First-principles data

- LiSbSe₂, Bi_Se (6-fold site) in a sheet, 1 in every 16 substituted: PBE (remark: doubtful) E_vac − EF 4.44 eV
- Br₂CdCl₂Zn [Cm, monoclinic], nanosheet, 2-layer slab: SCAN EA 3.62 eV
- orthorhombic Ag₂O₄S, (010) surface, 14.2 Å thick: LDA (remark: doubtful: it includes the strain energy of another functional's geometry) specific surface energy 0.63 J/m2
- PW [P-6m2, hexagonal]: PBEsol volume 14.3 Å³/atom; vs experiment: PW (Pnma): volume 14.39 Å³/atom (diffraction)
- wurtzite ZnTe [P63mc], (10-10) surface, 7.4 Å film: PBEsol E_vac − E_VBM 5.20 eV; vs experiment: ZnTe (phase not stated): ionisation energy 5.76 eV (photothreshold)
- AlIn₂NP₂ [P3m1, trigonal], (11-20) surface, 3.8 Å thick: LDA EA 4.02 eV
- Ni₃Pt [C2/m, monoclinic], (100) surface, 12.7 Å thick: EAM (force field) specific surface energy 2.25 J/m2
- Ta [Im-3m, cubic], (001) surface, 5.0 Å thick: PBE specific surface energy 2.49 J/m2; vs experiment: Ta (Im-3m): mean surface energy 2.5 J/m² (at the melting point)